Computed values

crystal; symmetry; system; theory; calculated Eg [eV]; lab value
BaNb2O6; Pmma, No. 51; +0.8% biaxial strain in the (010) plane; r²SCAN; 2.30; unstrained BaNb2O6 (C2221): band gap = 3.77 eV (powder, diffuse reflectance)
VNiGe; P-62m, No. 189; -; PBEsol; 0.00; -
Mn5RuFe4; P4/mmm, No. 123; -; PBEsol; 0.00; -
BaPd2Sb2; C2/m, No. 12; at 3 GPa; HSE06; 0.00; -
VGe; P213, No. 198; -; HSE06; 0.00; -
Sr2Pd3CuBi4; P-4m2; -0.8% uniaxial strain along [100]; PBEsol; 0.00; -
Al2SnO5; Pnnm, No. 58; -; DD-PBE0; 5.71; -
ZrTiIr6; Fm-3m, No. 225; +0.8% uniaxial strain along [001]; revTPSS; 0.00; -
C4H11NO2Te; Pmn21; at 6 GPa; M11; 8.79; -
MgGeO3; R3, No. 146; -3.6% biaxial strain in the (0001) plane; PBEsol; 2.92; unstrained MgGeO3 (Pbca): optical gap = 5.68 eV (polycrystal, 295 K, diffuse reflectance)
2H-WS2; P63/mmc; +2.4% shear strain between [1-100] and [0001]; HSE06+D3; 1.68; unstrained WS2 (P63/mmc): band gap = 1.4 eV (indirect, bulk)
MgSn4Te5; I4/m, No. 87; -; PBEsol; 0.00; -
BeZnSeTe; R3m, No. 160; -; evGW0@r2SCAN; 3.01; -
Y4AlS3; I4/mmm, No. 139; on the lattice of Y4InS3; HSE06; 0.00; -
Pt5PdS12; C2/m, No. 12; +1.6% uniaxial strain along [100], other dimensions held; CAM-B3LYP; 3.58; -
TaVIr10; Imm2, No. 44; +1.2% biaxial strain in the (001) plane; PBEsol; 0.00; -
ZrNiGe; P4/nmm; -; BLYP; 0.00; -
Sc4AgNi2Li; R-3m, No. 166; -; HISS; 0.00; -
Ta9Ir; C2/m, No. 12; -; SG4; 0.00; -
C13H6S12; P-1, No. 2; -; HSEsol; 1.58; -
MnTaSe3; P21/m, No. 11; at 1 GPa; LDA; 0.00; -
PbHg2S3; P3m1, No. 156; -; LDA; 0.40; -
Sn8Si7C; R3m, No. 160; at 4 GPa; WC; 0.00; -
YPdAl5; P4/mmm, No. 123; +1% uniaxial strain along [100], other dimensions held; LDA; 0.00; -
Ni5AlSe2; I4/mmm, No. 139; +2.25% biaxial strain in the (001) plane, other dimensions held; TASK; 0.00; -
LiTiIrSn; F-43m; -; HSE06; 1.78; -
ZrTaSe4; P-3m1, No. 164; -; LDA; 0.00; -
La4ZnCdAs8; I-42m, No. 121; +1.5% uniaxial strain along [100], other dimensions held; r²SCAN; 0.00; -
trigonal BaSi2; -; +0.75% biaxial strain in the (11-20) plane; MS1; 0.00; unstrained BaSi2 (Pnma): band gap = 1.24 eV (diffuse reflectance)
Cu3AsSe4; Pmm2, No. 25; -; PBEsol; 0.00; Cu3AsSe4 (I-42m): band gap = 0.88 eV (298 K)
CsAuBr2I; I4/mmm, No. 139; -; B1WC; 1.42; -
HfTiPd4; Cmmm; -; PBEsol; 0.00; -